Computed values

Crystal & Symmetry & Case & expt. & Functional & Remark & Result \\
\hline
NiZnGaAl & F-43m & - & - & PBEsol & - & density of states within about 0.2 eV of the Fermi level 0.507 states/eV per atom; mean Fermi velocity 6.735 10⁵ m/s; Drude plasma energy (mean over directions) 6.781 eV; resistivity times mean free path, ρλ (mean over directions) 8.046 10⁻¹⁶ Ω m² \\
FrPdSe2 & Cmcm & - & - & PBEsol & - & calculated band gap 0.0 eV \\
Ni3Au2Bi & P-6m2 & - & - & PBEsol & without LO-TO splitting & highest zone-center phonon frequency 252 cm-1 \\
wurtzite-derived Zn2PN3 & - & - & - & r²SCAN & without LO-TO splitting & highest zone-center phonon frequency 991 cm-1 \\
BeZnCd2S2Se2 & Pm & - & - & evGW0@r²SCAN & - & calculated band gap 2.9 eV \\
MgSnF6 & Fm-3m & - & - & MS1 & - & calculated band gap 5.7 eV \\
Sr2TiPbO6 & Fm-3m & - & - & HSE06 & - & calculated band gap 3.4 eV \\
MoAuAl & I4mm & - & - & LDA & - & density of states within about 0.2 eV of the Fermi level 0.584 states/eV per atom; mean Fermi velocity 3.985 10⁵ m/s \\
TaWNb2S8 & P3m1 & - & - & rVV10 & - & formation energy -1.1 eV/atom \\
RbK2NaBr4 & P2/m & - & - & r²SCAN & - & lowest optical phonon at the zone centre (negative if imaginary) 39.51 cm⁻¹; mean electronic relative permittivity 2.495; long-wavelength refractive index (mean over directions) 1.580 \\
ordered Zr0.5Ti0.5Te3 & Pm & - & - & HSE06 & - & calculated band gap 0.0 eV \\
NaBa2AgBr6 & R3 & - & - & PBEsol & - & static dielectric constant 8 \\
SrZrO3 & R-3c & - & SrZrO3 (Pnma): volume = 13.79 Å³/atom (diffraction) & r²SCAN-L & - & volume 14 Å³/atom \\
Hf2MnAu & P4/mmm & - & - & PBEsol & - & volume 17 Å³/atom \\
ordered Ta0.5Nb1.5CAs & P3m1 & lattice parameters set to TaNb3C2P2 values & - & PET-OMat-S (machine-learned potential) & - & lowest optical phonon at the zone centre (negative if imaginary) 110.1 cm⁻¹ \\
Y2AgSn & P4/mmm & - & - & r²SCAN & - & density of states within about 0.2 eV of the Fermi level 0.883 states/eV per atom; mean Fermi velocity 2.966 10⁵ m/s; Drude plasma energy (mean over directions) 3.469 eV; Drude plasma energy (in the basal plane) 3.594 eV; Drude plasma energy (along c) 3.205 eV; resistivity times mean free path, ρλ (mean over directions) 14.30 10⁻¹⁶ Ω m² \\